Computed values

Ni3Pd in Fm-3m, No. 225 by PET-OMat-S (machine-learned potential) → volume 12 Å^3/atom
Pb3Sn2Se2Te3 in I4mm, No. 107 by PBE → volume 33 Å^3/atom
YCuOS in Pmm2, No. 25, under biaxial strain of +1.6% in the (001) plane by PBEsol → volume 17 Å^3/atom
Sc2YAl3O9 in Cmmm, No. 65 by MACE-MPA-0 (machine-learned potential) → volume 10 Å^3/atom
ordered InAs0.5Sb0.5 in P-4m2, No. 115, at a pressure of 1.5 GPa by PBE → volume 32 Å^3/atom
CuPt-ordered Al0.5Ga0.5As in R3m, No. 160 by RPBE → volume 25 Å^3/atom
SnGeSi2O8 in C2, No. 5 by LDA (remark: doubtful: it relaxed to a cell whose proportions differ from the given one's by over 8%) → volume 13 Å^3/atom
Ba3ZrSn2O9 in P4/mmm, No. 123, +0.5% [001] uniaxial strain by rigid-ion Morse (force field) → volume 14 Å^3/atom
Ru5Co2MnNi2 in P4/mmm, No. 123 by PBEsol → volume 12 Å^3/atom
NiPbC in F-43m, No. 216 by PBE → volume 16 Å^3/atom
NbRu2IrO8 in Imm2, at 5 GPa by PBEsol → volume 11 Å^3/atom
ordered W0.25Mo0.75N in P63mc, No. 186, under biaxial strain of +2% in the (0001) plane by r2SCAN → volume 10 Å^3/atom
InGa2Al3As6 in Cm, No. 8 by PBEsol → volume 24 Å^3/atom
CaCoNiAs2 in I-4m2, No. 119 by MACE-MPA-0 (machine-learned potential) → volume 17 Å^3/atom
SnZnSe2 in R-3m, No. 166 by PBEsol → volume 22 Å^3/atom
Pb3Zr2TiO9 in Amm2, No. 38, under biaxial strain of -4.5% in the (100) plane by r2SCAN → volume 13 Å^3/atom
WZ InAs by LDA → volume 27 Å^3/atom [measured: InAs (F-43m): volume 27.79 Å³/atom (diffraction)]
ScAlO3 in C2/m, No. 12 by MACE-MPA-0+D3(BJ) (machine-learned potential) → volume 10 Å^3/atom [measured: ScAlO3 (Pnma): volume 9.30 Å³/atom (283 K, diffraction)]
rock-salt PbTe in Fm-3m by PBE → volume 35 Å^3/atom [measured: volume 33.60 Å³/atom (diffraction)]
Ca3La3Sn2 in Pmmm by PBEsol → volume 31 Å^3/atom
Hg3S2Te in C2, No. 5, under biaxial strain of +1.2% in the (100) plane by PBE+D3 → volume 27 Å^3/atom
B2 TiPd by PBEsol → volume 15 Å^3/atom [measured: volume 16.08 Å³/atom (diffraction)]
rock-salt LiCl in Fm-3m by PBE+D3 → volume 17 Å^3/atom [measured: volume 17.00 Å³/atom (diffraction)]
Sn3TeSe3S2 in R3, No. 146 by r2SCAN → volume 28 Å^3/atom